Simulation summary

When kesterite-type Cu2ZnGeS4 is calculated with r2SCAN, the calculated minimum vertical band gap is 1.016 eV. When Cu2ZnGeS4 (I-4) is measured, the band gap is 2.25 eV (single crystal, spectroscopic ellipsometry at room temperature).

We ran SevenNet-0 (machine-learned potential) on YScN2 in C2/m (remark: without LO-TO splitting) and found that its highest optical phonon frequency at Γ is 636 1/cm.